compound	space group	system	method	remark	result	experiment
Ga2Pd2Sm	I4/mmm, No. 139	[100] axis strained uniaxially by -1.6%	GGA-PBE	-	cell volume per atom 19.5 A^3/atom	unstrained Ga2Pd2Sm (I4/mmm): volume = 18.52 Å³/atom (298 K, diffraction)
barium titanium trisulfide	P3m1, No. 156	-	GGA-PBEsol	-	E_f -1.39 eV per atom	-
Nb2Ag2O3Se3	R3, No. 146	-	GGA-PBE	-	E_f -1.04 eV per atom	-
ScAgCoF6	P321	-	PBE+U	-	maximum atom-resolved spin moment 2.810 Bohr magnetons	-
Sc2AgAu	Fm-3m, No. 225	-	MACE-MPA-0 (machine-learned potential)	-	lowest zone-centre optic mode frequency (negative when imaginary) 41.10 1/cm	-
In4As3P	P-43m, No. 215	-	LDA	-	bulk modulus 62 GPa	-
LaCN	C2/m	-	r²SCAN	-	cell volume per atom 17.2 A^3/atom	-
chalcopyrite copper indium ditelluride	-	-	GGA-PBEsol	-	cell volume per atom 29.6 A^3/atom	volume = 29.33 Å³/atom (diffraction)
Fe3Mn	P2/m, No. 10	+3.38% shear deformation between [001] and [010]	LDA (VWN)	-	net spin moment 1.69 μB/atom	-
Sr2HfRuO6	C2/m	+1% biaxial strain in the (100) plane, other dimensions held	MACE-MPA-0 (machine-learned potential)	-	total energy per atom referenced to zero strain 3.119 meV per atom; average in-plane normal stress (+ tensile, − compressive) 3.687 GPa	-
Al7Cu2Ru5	P4/mmm, No. 123	(001) in-plane biaxial strain of +2.4%, no out-of-plane cell relaxation	GGA-PBEsol	-	computed electronic band gap 0.00 eV	-
Co3Ni3Cd2C2	P4mm	+1% biaxial strain in the (110) plane	GGA-PBE	-	length of lattice vector a 3.850 Å; c-axis length 7.770 Å; crystal density 8.679 g/cm3; mean nearest-neighbour distance 2.076 Å; shortest Ni–neighbor distance in the first coordination shell 1.925 Å; maximum first-shell Ni–neighbour separation r_max 1.967 Å	-
Na2VNbO6	Fm-3m	-	rSCAN	doubtful	m_e* 0.42 m_e	-
V2In2O3S3	C2, No. 5	-	GGA-PBE	-	length of lattice vector a 10.82 Å; b lattice parameter 5.761 Å; c-axis length 6.270 Å; crystal density 4.633 g/cm3; mean nearest-neighbour distance 2.147 Å; conventional unit cell angle β 119.3 °	-
Ti2LaKSe6	P4/mmm, No. 123	-	PET-OMat-S (machine-learned potential)	-	E_f -1.21 eV per atom	-
CaF2-type cobalt disilicide	-	-	PET-MAD-S 1.6 (machine-learned potential)	without LO-TO splitting	highest-frequency Γ mode without LO–TO splitting 305 1/cm	-
boron nitride	P6_3/mmc, No. 194	+1% isotropic strain within the (0001) plane	PBE0@PBE	-	computed minimum direct energy gap 5.554 eV	BN (hexagonal (h-BN), P63/mmc): smallest direct gap = 6.45 eV (film, doped, 300 K, photocurrent excitation spectroscopy)
AlInPSb	P-4m2, No. 115	[100] axis strained uniaxially by -3%	SevenNet-l3i5 (machine-learned potential)	without LO-TO splitting	highest-frequency Γ mode without LO–TO splitting 355 1/cm	-
diantimony tritelluride	-	two-dimensional crystal	revPBE+D3(BJ)	without LO-TO splitting	highest-frequency Γ mode without LO–TO splitting 187 1/cm	-
AuLa	Cmcm, No. 63	-	GGA-PBEsol	-	mean density of states in a window of roughly ±0.2 eV centred on E_F 0.725 states/eV per atom; average Fermi velocity 4.409 10⁵ m/s	-
Pt8GeSi3	P2/m	-	GGA-PBEsol	-	bulk modulus 224 GPa	-
LaY2LuO6	Pm	-	GGA-PBEsol	-	cell volume per atom 13.7 A^3/atom	-
ZnCd3Se2Te2	Cm, No. 8	[001] axis strained uniaxially by -2%	GGA-PBEsol	-	computed minimum direct energy gap 0.439 eV	-
Al3N2P	P3m1, No. 156	-	PET-OMat-S (machine-learned potential)	-	polycrystalline shear modulus in the Voigt-Reuss-Hill approximation 71.16 GPa; aggregate Young's modulus Y (VRH) 180.3 GPa; second-order elastic constant C11 213.8 GPa; second-order elastic constant C12 71.67 GPa; second-order elastic constant C13 83.27 GPa; second-order elastic constant C33 265.5 GPa	-